Simulation summary

Task: estimate the PET-OMAD-S (machine-learned potential) result for rhombohedral Sb (#166) (at 3 GPa).
Answer: volume per atom 27.9 Å3/atom
As measured, Sb (R-3m) at ambient pressure has a volume of 30.21 Å³/atom (299 K, diffraction).

Task: estimate the GGA-PBEsol result for Li6AsPO8 (#195).
Answer: volume per atom 9.9 Å3/atom

Q: What does GGA-PBEsol give for GaB2N2P (#156) (at 8 GPa)?
A: The volume per atom is 9.3 Å3/atom.

Q: What does GGA-PBEsol give for SnGe6Si (#156)?
A: The volume per atom is 23.9 Å3/atom.

Task: estimate the DFT-LDA result for ReVS4 (#187).
Answer: volume per atom 15.7 Å3/atom

Task: estimate the r²SCAN result for AlGaIn2Sb4 (#25) (+1.5% uniaxial strain along [010]).
Answer: volume per atom 32.3 Å3/atom

Task: estimate the PET-MAD-S 1.6+D3(BJ) (machine-learned potential) result for IrTaS4 (#31).
Answer: volume per atom 19.4 Å3/atom

Q: What does r²SCAN give for BiKTe2 (#166) (+0.8% biaxial strain in the (0001) plane)?
A: The volume per atom is 37.6 Å3/atom.

Task: estimate the r²SCAN result for ZrOSe (P213).
Answer: volume per atom 16.6 Å3/atom

Q: What does GGA-PBE give for antiperovskite Li3OCl?
A: The volume per atom is 12.0 Å3/atom.

Q: What does GGA-PBE give for zero-dimensional perovskite PbCs4I6?
A: The volume per atom is 54.4 Å3/atom.

Task: estimate the GGA-PBEsol result for Al3NiRhIr (#99).
Answer: volume per atom 12.8 Å3/atom

Q: What does GGA-PBEsol give for Mg3SbBi (#156) (+1.6% biaxial strain in the (0001) plane)?
A: The volume per atom is 27.2 Å3/atom.

Task: estimate the DFT-LDA result for SnGe (#12) (+4.5% biaxial strain in the (010) plane).
Answer: volume per atom 22.7 Å3/atom

Q: What does GFN1-xTB (tight binding) give for Al3P2As (Cc)?
A: The volume per atom is 21.4 Å3/atom.

Task: estimate the GGA-PBEsol result for CsNSe (#38).
Answer: volume per atom 26.4 Å3/atom

Task: estimate the GGA-PBEsol result for LuLaO3 (#11).
Answer: volume per atom 14.2 Å3/atom

Task: estimate the rSCAN result for TaMnCoAl (F-43m).
Answer: volume per atom 12.8 Å3/atom

Q: What does PET-MAD-S 1.6 (machine-learned potential) give for Al3AsSb2 (#44)?
A: The volume per atom is 27.2 Å3/atom.

Q: What does SevenNet-l3i5 (machine-learned potential) give for AlGa6P3As4 (#160) (+2% biaxial strain in the (0001) plane)?
A: The volume per atom is 23.1 Å3/atom.

Q: What does PBE+D3(BJ) give for Cu2GeSe3 (#8)?
A: The volume per atom is 21.9 Å3/atom.
Experimentally, Cu2GeSe3 (Cc) has a volume of 21.48 Å³/atom (293 K, diffraction).

Task: estimate the r²SCAN result for VTi3Si8 (#38) (-2.4% biaxial strain in the (001) plane).
Answer: volume per atom 13.4 Å3/atom

Q: What does GGA-PBEsol give for Ru2TaTi (#225)?
A: The volume per atom is 14.8 Å3/atom.

Q: What does GGA-PBE give for GaAl3N4 (#221) (+2.25% biaxial strain in the (001) plane)?
A: The volume per atom is 9.0 Å3/atom.